* zinc-blende ZnS (space group F-43m), +0.5% biaxial strain in the (111) plane: MS-PBEl average volume per atom 20.3 Å³ per atom; vs experiment: unstrained ZnS (F-43m): volume 19.84 Å³/atom (diffraction)
* hexagonal PtMgP (space group P-6m2): PBEsol bulk resistivity × MFP, directional mean 10.99 10⁻¹⁶ Ω m², resistivity–mean free path product in the basal plane 9.938 10⁻¹⁶ Ω m², ρλ figure of merit for c-axis transport 13.95 10⁻¹⁶ Ω m², Hill-averaged Poisson ratio 0.381, longitudinal sound velocity vl (polycrystalline) 4.214 km/s, aggregate shear-wave velocity VS 1.848 km/s
* YVO4 (space group Cmcm): TM formation energy from the elements -2.98 eV per atom
* alpha-SnS (space group Pnma), +1% equibiaxial strain in (100): r2SCAN lowest q = 0 optical phonon frequency ν_opt (minus sign if imaginary) 39.40 cm^-1, average lattice thermal conductivity at 300 K 2.520 W m⁻¹ K⁻¹, mean phonon thermal conductivity κph at 300 K, excluding phonon-isotope scattering 2.584 W m⁻¹ K⁻¹; vs experiment: unstrained SnS (Pnma): thermal conductivity 1.918 W/(m K) (polycrystal, 99% dense, 323 K, total conductivity from thermal diffusivity)